Computed values

hybrid DFT (HSE06) predicts that WZ indium(III) phosphide has a computed band gap of 1.30 eV. In experiments on InP (P63mc), the band gap is 1.42 eV (nanostructure, 300 K, photoluminescence). PW91 gives a 2D form of gallium monosulfide (GaS) (cell parameters taken from GaSe) an electron affinity of 4.85 eV.